[PBEsol+SOC] SrPdSb [P63/mmc]: calculated energy gap = 0.00 eV
[rev-vdW-DF2] Zr4GeSSe9 [Cm]: formation energy per atom = -1.12 eV/atom
[r²SCAN] NdPd2Sn2 [I4/mmm], -1% uniaxial strain along [100] (remark: doubtful: the cells may be in different spin or electronic states, so their differences needn't come from the stated change): net magnetic moment μ = 0.74 μ_B/atom
[GGA-PBEsol] LiTiPb2O6 [I4/m]: formation energy per atom = -1.56 eV/atom
[HSE12] PtIn3 [I4/mmm]: atomic volume = 20.8 Å^3/atom
[rVV10] Sc2BiSbS6 [Cm]: conduction-band effective mass = 0.62 m₀
[rVV10+U] SrMg2NiF8 [P2/m], uud state: maximum local spin moment = 1.769 Bohr magnetons, relative energy E_rel (ferromagnetic start = 0) = -0.162 meV per Ni atom
[PBEsol+SOC] Zr4RhCo3 [P4/mmm]: calculated energy gap = 0.00 eV
[rMS-RPBEl] K2NiF4-type Ca2SiO4 [I4/mmm], P = 8 GPa: conduction-band effective mass = 0.62 m₀
[mBEEF] Ag2HgGeSe4 [Pmn2_1] (remark: doubtful: so small a gap may close between the k-points): photon energy at which the absorption coefficient reaches 10 μm⁻¹ = 1.803 eV, reflectivity at 589 nm = 28.56 %, n(589 nm) = 3.163, optical constant k at λ = 589 nm = 0.617, n(193 nm) = 2.107, optical constant k at λ = 193 nm = 1.662
[HSE06+D3] C4H6N2Te2Ge [Pmmn]: volumetric mass density = 2.579 g/cc, average distance from each atom to its closest neighbor = 1.279 Å, unit-cell parameter a = 8.376 Å, cell parameter along the b axis = 11.47 Å, c-axis length = 5.497 Å, mean first-shell distance at the Te site = 1.957 Å
[HSE] Sr2CoGe [R3m]: formation energy per atom = -0.02 eV/atom
[PET-OMAD-S+D3(BJ) (machine-learned potential)] C6H8N8O8 [C2/m], P = 3 GPa: atomic volume = 8.4 Å^3/atom [experiment: C6H8N8O8 (C2/m) at ambient pressure: volume 9.69 Å³/atom (294 K, diffraction)]
[OFR2] Ru3CoAgAl4 [Fmm2], (001) plane strained biaxially by +3.6%: net magnetic moment μ = 0.29 μ_B/atom
[r²SCAN] SC16 GaAs [Pa-3], (001) plane strained biaxially by +1.6%: total energy per atom referenced to zero strain = 4.792 meV atom⁻¹, mean biaxial stress (tension positive) = 2.267 GPa
[r2SCAN+SOC] TiRhPtCu [Pmmm], P = 6 GPa: atomic volume = 13.4 Å^3/atom